First-principles data

DFT (PBEsol) run on Ni3Y2 (space group Cmce, orthorhombic) finished: ΔEf = -0.42 eV/atom
vdW-DF2 run on Ti2CO (space group I41/amd, tetragonal) (remark: doubtful: it includes the strain energy of another functional's geometry) finished: ΔEf = -1.88 eV/atom
DFT-LDA run on In3SbTe6 (space group Pm, monoclinic) finished: ΔEf = -0.24 eV/atom
HSE06 hybrid DFT run on V3Ni (space group Pm-3n) (remark: doubtful: it includes the strain energy of another functional's geometry) finished: ΔEf = -0.13 eV/atom
SevenNet-0 (machine-learned potential) run on Al6NiCo3W6 (space group P-6, hexagonal) finished: ΔEf = -0.14 eV/atom
r2SCAN meta-GGA run on In4ZnBa (space group Cmcm, orthorhombic) finished: ΔEf = -0.34 eV/atom
SevenNet-0 (machine-learned potential) run on Pt4Si (space group P4/nmm, tetragonal) finished: ΔEf = -0.44 eV/atom
HSE06 hybrid DFT run on Co2YLa (space group Amm2, orthorhombic) (remark: doubtful: it includes the strain energy of another functional's geometry) finished: ΔEf = 0.29 eV/atom
TM run on NpOS (space group P4/nmm) (remark: doubtful: it includes the strain energy of another functional's geometry) finished: ΔEf = -2.40 eV/atom
r2SCAN meta-GGA run on In5Hf2Lu (space group Cmmm, orthorhombic) finished: ΔEf = -0.22 eV/atom
DFT (PBEsol) run on ordered CdSe0.25Te0.5S0.25 (space group Pm, monoclinic) finished: ΔEf = -0.45 eV/atom
WC run on VY2O5 (space group C2/c, monoclinic) (remark: doubtful: it includes the strain energy of another functional's geometry) finished: ΔEf = -3.28 eV/atom
DFT-LDA run on SrCaRh2Ge2 (space group P4mm) (remark: doubtful: it includes the strain energy of another functional's geometry) finished: ΔEf = -0.76 eV/atom
SCAN+rVV10 run on ordered TiSbTe0.25Se0.75 (space group C2, monoclinic) (remark: doubtful: it includes the strain energy of another functional's geometry) finished: ΔEf = -0.69 eV/atom
HSE06 hybrid DFT run on ordered SnS0.5Te0.5 (space group Pmc21, orthorhombic) finished: ΔEf = -0.32 eV/atom
PET-OMat-S (machine-learned potential) run on La4Sc (space group I4/mmm) finished: ΔEf = 0.04 eV/atom
DFT (PBEsol) run on BiSb3O2S4 (space group Cm, monoclinic) finished: ΔEf = -0.65 eV/atom
HSE06 hybrid DFT run on Zn4Pd5Pt4 (space group I4/m, tetragonal) (remark: doubtful: it includes the strain energy of another functional's geometry) finished: ΔEf = -0.51 eV/atom
r2SCAN meta-GGA run on AgSc5S8 (space group F-43m, cubic) finished: ΔEf = -1.96 eV/atom
PET-OMat-S (machine-learned potential) run on Y3Li (space group P63/mmc, hexagonal) finished: ΔEf = 0.18 eV/atom
HSE06+D3(BJ) run on PbLa2I2 (space group P-3m1, trigonal) (remark: doubtful: it includes the strain energy of another functional's geometry) finished: ΔEf = -1.51 eV/atom
r2SCAN+SOC run on Ba3CuIn (space group C2/m) (remark: doubtful: it includes the strain energy of another functional's geometry) finished: ΔEf = -0.20 eV/atom
PET-OMat-S (machine-learned potential) run on Ta2NiSe6 (space group C2/m, monoclinic), two-dimensional structure, 1-layer (remark: doubtful: it includes the strain energy of another functional's geometry) finished: ΔEf = -0.67 eV/atom
r2SCAN+rVV10 run on Ca3N2 (space group P-3m1, trigonal) finished: ΔEf = -0.92 eV/atom; vs measured: Ca3N2 (Ia-3): formation enthalpy -439 kJ/mol (by oxide melt drop solution calorimetry)